tetragonal WSi2 (I4/mmm) | DFT-PBEsol | volume: 13.3 Å³/atom [lab value: volume 13.48 Å³/atom (diffraction)]
HfZrSi<sub>2</sub>Se<sub>2</sub> (P4mm) | DFT-PBE | volume: 19.0 Å³/atom
Sn<sub>3</sub>PbSeS<sub>3</sub> (P4/mmm) | r2SCAN+SOC | volume: 25.6 Å³/atom
Ti3Nb2N5 (I4/mmm) | PET-OMAD-S (machine-learned potential) | volume: 9.8 Å³/atom
InBAs<sub>2</sub> (P3m1) | MACE-MPA-0 (machine-learned potential) | volume: 21.5 Å³/atom
LaTaN<sub>2</sub>O (Fmmm) | DFT-PBEsol | volume: 12.9 Å³/atom
thortveitite-type Cd<sub>2</sub>As<sub>2</sub>O<sub>7</sub> | MACE-MPA-0 (machine-learned potential) | volume: 14.5 Å³/atom [lab value: volume 13.55 Å³/atom (293 K, diffraction)]
Ba<sub>4</sub>Zr<sub>3</sub>TiO<sub>12</sub> (barium zirconium titanium oxide) (Im-3m) | rigid-ion Morse (force field) | volume: 14.3 Å³/atom